Computed values

With rev-vdW-DF2, we obtain for Sc2Ge2Te5 in P-3m1 (-1.2% uniaxial strain along [0001]) a mean lateral strain ε_lat of 0.250 %. Calculations on orthorhombic perovskite LaCrO₃ with DFT-r2SCAN (remark: not the ground state) yield a max. atomic spin moment ms of 2.405 Bohr magnetons. Experimentally, LaCrO3 (Pnma) has an ordered moment of 2.8 μB (perovskite, for Cr). Calculations on GaAl₂P₃ in I-4m2 with GFN1-xTB (tight binding) yield a bulk modulus B of 67 GPa. With RPBE, we obtain for ordered MgTi₀.₅Hf₀.₅O₃ in R3 (with the lattice vectors of Mg₂TiGeO₆) a calculated direct gap Eg,dir of 4.054 eV. Calculations on Gd2O2Se in P-3m1 (-2.4% uniaxial strain along [0001]) with MACE-MPA-0 (machine-learned potential) yield a cell volume per atom of 18 A^3/atom. In experiments on unstrained Gd2O2Se (P-3m1), the volume is 17.81 Å³/atom (diffraction). Calculations on Ba₂SrTi₃O₉ in Cmmm (ε_[001] = -2.25%, uniaxial) with DFT-PBE yield a strain energy per atom of 5.366 meV per atom and a uniaxial stress (+ tensile, − compressive) of -5.988 GPa. Calculations on β-InGaO₃ with DFT-PBE yield an E_f of -1.7 eV per atom. With DFT-PBEsol, we obtain for Fe₂O₃ in R-3c (+1.5% (10-10) biaxial strain, out-of-plane dimension fixed) a total magnetic moment per atom of 0.4 μ_B/atom. As measured, unstrained Fe2O3 (γ) has a saturation moment per atom of 0.46 μB (0 K). Calculations on Mg₂ZnO₃ in P-6m2 (ε_[1-100] = +2.4%, uniaxial) with rigid-ion Morse (force field) yield a strain energy per atom of 1.196 meV per atom and a uniaxial stress (+ tensile, − compressive) of 1.538 GPa. Calculations on ScLaCrGa₆ in F-43m (with the lattice vectors of SmLaCrGa₆) with DFT-PBE yield a calculated E_gap of 0.0 eV. Calculations on rock-salt CdO (P = 16 GPa) with PET-MAD-S 1.6 (machine-learned potential) yield a cell volume per atom of 12 A^3/atom. Experimentally, CdO (Fm-3m) at ambient pressure has a volume of 12.94 Å³/atom (diffraction). With DFT-PBEsol, we obtain for ordered Sn₀.₅Ge₀.₅O₂ in P2₁/c (-1% isotropic strain within the (001) plane) a lattice constant a of 5.419 Å, a b of 4.590 Å, a lattice constant c of 5.512 Å, a ρ_calc of 6.654 g/cm3, a mean distance to the closest neighbouring atom of 1.913 Å and a shortest Ge–neighbor distance in the first coordination shell of 1.861 Å. Calculations on NaTi4BiO8 in R3m with SevenNet-0 (machine-learned potential) (remark: without LO-TO splitting) yield an ω_max(Γ) of 521 cm-1. Calculations on Zn₃InAlO₆ in R3m (-3% isotropic strain within the (0001) plane) with PET-OMAD-S (machine-learned potential) yield a cell volume per atom of 11 A^3/atom. Calculations on K2NiF4-type Ca₂GeO₄ in I4/mmm (P = 5 GPa) with HSE03 yield a calculated E_gap of 5.1 eV. With DFT (LDA), we obtain for ZrTa3Si4 in Pmmm a calculated E_gap of 0.0 eV. With PBE+D3(BJ), we obtain for MgGeO3 in P4mm a ρ_calc of 4.221 g/cm3, a mean distance to the closest neighbouring atom of 1.866 Å, a lattice constant a of 3.493 Å, a lattice constant c of 4.672 Å and an avg. NN distance at the Ge site (5 neighbors) of 1.854 Å. In the lab, MgGeO3 (ilmenite, R-3) shows a density of 4.97 g/cm³. With DFT-PBE, we obtain for Ag2TaSbO6 in R-3 (+5.4% shear strain between [1-100] and [0001]) a calculated direct gap Eg,dir of 1.505 eV. With GW (G0W0@LDA), we obtain for cubic perovskite RbZnF3 in Pm-3m (+1% biaxial strain in the (110) plane) a calculated E_gap of 7.5 eV. With optB88-vdW, we obtain for TaNbC2 in P4/mmm a cell volume per atom of 11 A^3/atom. Calculations on Zn₂PCl in P3m1 (-0.75% isotropic strain within the (0001) plane) with PBE+D3(BJ) yield a cell volume per atom of 22 A^3/atom. With DFT-PBE, we obtain for orthorhombic CrVO₄ in Cmcm (ε_[001] = -0.5%, uniaxial) a distance from oxygen to the furthest atom in its first coordination sphere of 2.010 Å and a mean lateral strain ε_lat of 0.098 %. Calculations on B2 W₀.₅Mo₀.₅ (+1.5% isotropic strain within the (001) plane) with DFT-r2SCAN yield a density of states N(E) averaged over approximately EF ± 0.2 eV of 0.484 states/eV per atom, a strain energy per atom of 12.51 meV per atom and a mean in-plane stress σ∥ (positive = tensile) of 8.451 GPa. With DFT-PBE, we obtain for PtAu₂ in I4/mmm a density of states N(E) averaged over approximately EF ± 0.2 eV of 0.450 states/eV per atom, a mean Fermi speed of 7.690 10⁵ m/s, an orientationally averaged unscreened plasma frequency of 6.821 eV, a basal-plane Drude plasma energy ħω_p of 7.024 eV, a ħω_p,c of 6.397 eV and a ⟨ρλ⟩ (orientational average) of 8.996 10⁻¹⁶ Ω m². With PET-OMat-S (machine-learned potential), we obtain for Hf3Sn3N8 in R-3m a stiffness matrix element C44 of 70.22 GPa, a Voigt-Reuss-Hill Poisson ratio ν_VRH of 0.306, a polycrystalline longitudinal elastic wave velocity vl of 5.719 km/s, an aggregate shear-wave velocity VS of 3.022 km/s and a θD from the mean sound velocity of 421.8 K. Calculations on ordered PbZr₀.₅Ti₀.₅O₃ in P4mm (-3.6% isotropic strain within the (110) plane) with DFT-r2SCAN yield a calculated direct gap Eg,dir of 3.071 eV. Calculations on TaGe₂Sb in R3m with RPBE yield a density of states N(E) averaged over approximately EF ± 0.2 eV of 0.656 states/eV per atom and a mean Fermi speed of 3.450 10⁵ m/s. With DFT-PBE, we obtain for MnFePt₂Ni₄ in C2/m (+2.25% [001] uniaxial strain, lateral dimensions fixed) a density of states N(E) averaged over approximately EF ± 0.2 eV of 0.711 states/eV per atom, a spin polarization near EF of -43.29 %, a max. atomic spin moment ms of 3.455 Bohr magnetons, a strain energy per atom of 5.836 meV per atom and a uniaxial stress (+ tensile, − compressive) of 6.997 GPa. Calculations on SnC in R3m with DFT-PBE yield an electron band mass of 0.07 m₀. Calculations on ordered ZnS₀.₅Se₀.₅ in P3m1 (+3% isotropic strain within the (0001) plane) with rVV10 yield a strain energy per atom of 15.22 meV per atom and a mean in-plane stress σ∥ (positive = tensile) of 3.575 GPa. With CHGNet 0.3.0 (machine-learned potential), we obtain for TiO2 in P6222 a cell volume per atom of 20 A^3/atom. Measurements on TiO2 (P42/mnm) find a volume of 10.38 Å³/atom (diffraction). Calculations on ordered Cs₀.₅Na₀.₅I in P-3m1 with DFT-PBEsol yield an E_f of -1.5 eV per atom.